DFT results

| Compound | Symmetry | Case | Method | Remark | Result | experiment |
|---|---|---|---|---|---|---|
| MgHf2Ga9 | P4/mmm | - | r²SCAN+SOC | - | mean density of states in a window of roughly ±0.4 eV centred on E_F 0.364 states/eV per atom | - |
| LaPt3Al2 | P6/mmm | - | r2SCAN meta-GGA | - | cell parameter a 5.638 Å; unit-cell parameter c 3.955 Å | - |
| NbPt2 | Immm | bismuth substituting for niobium (BiNb), substituted fraction x = 1/9 | HSE06 hybrid DFT | - | ΔE_sub 3.28 eV | - |
| Ta4SbS7 | P-6m2 | middle pair | DFT-LDA | doubtful: it includes the strain energy of another functional's geometry | energy of the pair relative to the two isolated defects 0.256 eV | - |
| nickel(II) aluminate spinel | - | magnesium substituting for aluminum (MgAl), substituted fraction x = 1/8 | DFT (PBEsol) | - | cell parameter a 8.093 Å; ⟨d_NN⟩ (dopant site, 6-fold coordination) 2.042 Å; relative variation of the volume per atom 0.889 % | - |
| Ba2Si3O8 | P21/c | (001) surface, 13.9 Å film | DFT (PBEsol) | - | surface energy per unit area 1.10 J/m^2 | - |
| Sr2CdAs2(100) surface | Cmc21 | 8.8 Å thick layer | PBEsol+D3(BJ) | doubtful: it includes the strain energy of another functional's geometry | surface energy per unit area 1.15 J/m^2 | - |
| VCoSi | P63mc | zirconium substituting for vanadium (Zr_V), substituted fraction x = 1/12 | GAM | - | mean density of states in a window of roughly ±0.4 eV centred on E_F 0.624 states/eV per atom | - |
| ordered Cd0.2Hg0.8Se0.2Te0.8 | P1 | - | PET-MAD-S 1.6 (machine-learned potential) | - | incompressibility 40 GPa | - |
| La2SbBr2 | P-3m1 | - | r²SCAN+D3(BJ) | - | mean density of states in a window of roughly ±0.4 eV centred on E_F 0.411 states/eV per atom | - |
| RuPtNi2Al2(110) surface | P4mm | 7.9 Å thick layer | HSE06 hybrid DFT | - | mean density of states in a window of roughly ±0.2 eV centred on E_F 0.435 states/eV per atom | - |
| strontium yttrate | Fd-3m | calcium substituting for yttrium (CaY), substituted fraction x = 1/8 | HSE06 hybrid DFT | - | calculated maximum gap around the Fermi energy 4.837 eV; calculated energy gap between occupied and unoccupied states 0.000 eV; total spin moment m_s of the cell 1 μ_B; maximum site-projected spin moment 0.159 μ_B | undoped SrY2O4 (Pnma): band gap 6.1 eV (vacuum-ultraviolet reflectance) |
| TiWMoAl9 | Fmm2 | - | rev-vdW-DF2 | - | mean density of states in a window of roughly ±0.4 eV centred on E_F 0.363 states/eV per atom | - |
| SrO4Cl2 | Ccce | - | PBEsol+D3 | - | average electron effective mass 0.72 m_e | - |
| ZrTiCu | P4/nmm | - | DFT (PBEsol) | without LO-TO splitting | highest optical phonon frequency at Γ 294 1/cm | - |
| Pt3Cu4 | R3m | (11-20) surface, 4.0 Å film | HISS | - | mean density of states in a window of roughly ±0.2 eV centred on E_F 0.469 states/eV per atom | - |
| W5Mo7 | C2/m | niobium substituting for tungsten (NbW) (next to 6 Mo and 2 W), substituted fraction x = 1/15 | r²SCAN+rVV10 | - | ΔE_sub -0.41 eV | - |
| LaRhAl11 | P-1 | neutral Al vacancy (next to 8 Al and 2 Rh), 26-atom cell, from the pure elements | r2SCAN meta-GGA | - | E_f 0.46 eV | - |
| La4PdPt3P2As2O4 | Fmm2 | - | MACE-MPA-0 (machine-learned potential) | - | formation energy from the elements -1.96 eV atom⁻¹ | - |
| sodium strontium orthoborate | C2/m | - | DFT (PBEsol) | - | ρ_calc 3.870 g/cc; mean nearest-neighbor separation 1.726 Å; cell parameter a 9.140 Å; cell length b 5.411 Å; unit-cell parameter c 6.029 Å; angle β between the conventional lattice vectors a and c 102.8 deg | NaSrBO3 (P21/c): density 3.824 g/cm³ (X-ray density, powder X-ray diffraction) |
| Ti8AgPdZn2 | I4/mmm | - | AM05 | - | mean density of states in a window of roughly ±0.4 eV centred on E_F 0.739 states/eV per atom | - |
| Na2ScO6I(11-20) surface | R-3 | 8.2 Å thick layer | DFT-LDA | doubtful: it includes the strain energy of another functional's geometry | surface energy per unit area 1.57 J/m^2 | - |
| LaRhGa | P63/mmc | neutral lanthanum vacancy defect (VLa), 24-atom simulation cell, with respect to the elemental phases | HSE06 hybrid DFT | doubtful: it includes the strain energy of another functional's geometry | E_f 3.84 eV | - |
| ordered NaLuSe0.25S1.75 | R3m | - | DFT (PBEsol) | - | formation energy from the elements -1.83 eV atom⁻¹ | - |